| Crystal | Method | Volume [Å3/atom] | lab value |
|---|---|---|---|
| rutile vanadium dioxide | r2SCAN | 9.7 | volume = 9.77 Å³/atom (diffraction) |